First-principles data

When brannerite-type magnesium metavanadate (space group C2/m, No. 12) is calculated with r2SCAN, the calculated band gap is 3.00 eV.
We ran HSE06 on PdSeO4 (space group C2/c) and found that its calculated band gap is 3.30 eV.
We ran HSE06 on AlBeC2Sc (space group P2/m, No. 10) and found that its calculated band gap is 0.63 eV.
We ran r2SCAN on NaInO2 (sodium indate) (space group R-3m, No. 166) and found that its calculated band gap is 2.72 eV. Experiment gives it a band gap of 3.9 eV (rhombohedral delafossite, powder, diffuse reflectance spectroscopy).
When ThNI (thorium nitride iodide) (space group P4/nmm, No. 129) is calculated with r²SCAN+rVV10, the calculated band gap is 3.04 eV.
We ran HSE06 on Re6Se8Te3 (space group P1, No. 1) and found that its calculated band gap is 0.80 eV.
We ran r2SCAN on Ba2Li2P (space group R-3m, No. 166) and found that its calculated band gap is 0.00 eV.
We ran HSE06 on Al2Ga2S5Se (space group P2/m, No. 10) and found that its calculated band gap is 2.49 eV.
We ran r²SCAN+rVV10 on Ag2Cl6Zr (space group P-31m, No. 162) and found that its calculated band gap is 2.44 eV.
We ran r2SCAN on PdIn2 (space group Fm-3m) and found that its calculated band gap is 0.00 eV.
When Br6Cd2Sr (space group Pbcn, No. 60) is calculated with HSE06, the calculated band gap is 3.38 eV.
When BaBiNa (space group P-62m, No. 189) is calculated with HSE06, the calculated band gap is 0.90 eV.
We ran r2SCAN on CaPdY2 (space group Cmcm, No. 63) and found that its calculated band gap is 0.00 eV.
We ran HSE06 on O4Sn2Ti (space group P4_2/mbc, No. 135) and found that its calculated band gap is 1.95 eV. When it is measured, the band gap is 1.5 eV (powder, surface photovoltage spectroscopy).
We ran r²SCAN+rVV10 on Hf2N2Te (space group I4/mmm, No. 139) and found that its calculated band gap is 0.00 eV.
We ran r2SCAN on Sc2O2S (scandium oxysulfide) (space group P6_3/mmc, No. 194) and found that its calculated band gap is 2.36 eV.